Computed values

Sc₂Co [I4/mcm, No. 140]
functional: B3LYP
lattice constant a: 6.362 Å
lattice constant c: 5.786 Å
experimental value: a = 6.375, c = 5.616 Å (CuAl2 type)

cryolite-type K₃YF₆ [P2₁/c, No. 14]
functional: revPBE
volume: 21 Å³ per atom

C15 LaRu2 [Fd-3m]
functional: AM05
spin moment of La: 0.00 μB
spin moment of Ru: 0.00 μB

zinc blende AlAs
functional: revPBE+D3
volume: 22 Å³ per atom
experimental value: volume = 22.67 Å³/atom (diffraction)

Y5Sn3 [P63/mcm]
functional: DFT-PBE
lattice constant a: 8.974 Å
lattice constant c: 6.581 Å
experimental value: a = 8.902, c = 6.536 Å (precipitate in Ti alloy)

RhSn₂ [I4/mcm, No. 140]
functional: vdW-DF-cx
formation energy: -0.4 eV per atom

Sb₂O₅ [C2/c, No. 15]
functional: DFT (LDA)
lattice constant a: 12.615 Å
lattice constant b: 4.767 Å
lattice constant c: 5.414 Å
cell angle β: 103.87 degrees
experimental value: a = 12.65, b = 4.78, c = 5.42 Å (powder, X-ray diffraction, on the paper's own axes)

chalcopyrite ZnGeAs₂
functional: revTPSS
volume: 23 Å³ per atom
experimental value: volume = 22.40 Å³/atom (diffraction)

rock salt YSb
functional: DFT (LDA)
volume: 28 Å³ per atom
experimental value: volume = 29.28 Å³/atom (diffraction)

BiPS4 [Ibca], on the r2SCAN+rVV10 structure
functional: HSE06 with spin-orbit coupling
computed band gap: 1.9 eV

Sr₃Cu₂Sc₂O₅S₂ [I4/mmm, No. 139]
functional: hybrid DFT (HSE06)
lattice constant a: 4.066 Å
lattice constant c: 26.049 Å
experimental value: a = 4.076, c = 25.985 Å (diffraction)

AlB2-type VB₂
functional: PBE+D3
lattice constant a: 2.969 Å
lattice constant c: 2.985 Å
experimental value: a = 2.998 Å

carobbiite (KF)
functional: revPBE
longitudinal speed of sound: 4.33 km/s
transverse speed of sound: 2.52 km/s
Debye temperature: 300 K
experimental value: longitudinal speed of sound = 4.651 km/s (rock salt, 298 K, Hill average of single-crystal constants, ultrasonic pulse), transverse speed of sound = 2.609 km/s (rock salt, 298 K, Hill average of single-crystal constants, ultrasonic pulse), Debye temperature = 335 K (from measurements near half the Debye temperature)

PbBrF [P4/nmm]
functional: revTPSS
volume: 22 Å³ per atom
experimental value: volume = 22.10 Å³/atom (diffraction)

zinc blende BAs, based on the r2SCAN crystal structure
functional: DD-RSH-CAM with spin-orbit coupling
computed band gap: 1.7 eV
experimental value: band gap = 1.83 eV (zincblende, single crystal, UV-Vis transmission)

CuB2O4 [I-42d]
functional: r2SCAN+U
lattice constant a: 11.491 Å
lattice constant c: 5.627 Å
experimental value: a = 11.506, c = 5.644 Å (tetragonal)

Ta3N5 [Cmcm]
functional: BLYP
lattice constant a: 3.919 Å
lattice constant b: 10.416 Å
lattice constant c: 10.472 Å
experimental value: a = 3.886, b = 10.212, c = 10.262 Å (diffraction, on the paper's own axes)

AlB2-type LuB2 [P6/mmm]
functional: r2SCAN+rVV10
cohesive energy: 6.53 eV per atom

double perovskite Ca₂AlNbO₆
functional: r2SCAN0
volume: 11 Å³ per atom

parascandolaite (KMgF₃)
functional: BEEF-vdW
isotropic shear modulus: 42.1 GPa
isotropic Young's modulus: 103 GPa
isotropic Poisson's ratio: 0.226
elastic constant C11: 115 GPa
elastic constant C12: 36.9 GPa
elastic constant C13: 36.9 GPa
experimental value: shear modulus = 48.75 GPa (perovskite, single crystal, 293 K, Hill average of single-crystal constants, ultrasonic pulse), Poisson's ratio = 0.234 (cubic perovskite, 298 K, Hill average of single-crystal elastic constants, ultrasonic pulse), C11 = 138.5 GPa (298 K, ultrasonic pulse superposition), C12 = 44.1 GPa (298 K, ultrasonic pulse superposition)

NiO [Fm-3m], on the r2SCAN+U structure
functional: CAM-B3LYP
computed least direct gap: 8.14 eV
experimental value: NiO (R-3m): band gap = 4.0 eV (powder, O K-edge x-ray emission and absorption)

diamond cubic Si [Fd3̄m, No. 227]
functional: HSE06+D3
Debye temperature: 662 K
experimental value: Debye temperature = 630 K (approximate, rounded value)

KPb₂Cl₅ [P2₁/c, No. 14]
functional: hybrid DFT (HSE06)
remark: it relaxed far from the starting structure
formation energy: -1.5 eV per atom

gamma-LiAlO₂
functional: SCAN
volume: 10 Å³ per atom
experimental value: volume = 10.52 Å³/atom (diffraction)

Ba₂BiInSe₅ [Cmc2₁, No. 36]
functional: hybrid DFT (HSE06)
formation energy: -1.4 eV per atom

CsTmZnTe3 [Cmcm], on the r2SCAN+rVV10 structure
functional: DD-RSH-CAM
remark: 4f levels left out
computed least direct gap: 2.52 eV

Ni2P [P-62m]
functional: vdW-DF3-opt2
lattice constant a: 5.852 Å
lattice constant c: 3.351 Å
experimental value: a = 5.85, c = 3.37 Å (Fe2P type)

NaCl-type CaSe
functional: PBE0
remark: of the electrons alone, at long wavelengths
refractive index: 2.22
birefringence: 0.000
experimental value: refractive index = 2.274 (B1, at 589 nm)

zinc blende CuBr, based on the r2SCAN crystal structure
functional: r2SCANh
computed least direct gap: 1.80 eV
experimental value: band gap = 2.94 eV (298 K)

CsGdHgSe3 [Cmcm]
functional: BEEF-vdW
remark: in its own antiferromagnetic order
magnetic moment: 0.0 μB per atom

body-centered cubic W
functional: optB86b-vdW
volume: 16 Å³ per atom
experimental value: volume = 15.85 Å³/atom (298 K, diffraction)

rutile-type MnF₂, cell and ions relaxed in r2SCAN+U
functional: r2SCAN+U with independent particles and HSE06's gap, at 589 nm
refractive index: 1.51
birefringence: 0.0221
experimental value: refractive index = 1.4 (single crystal, at 6000 nm), size of the birefringence = 0.029 (at 632 nm)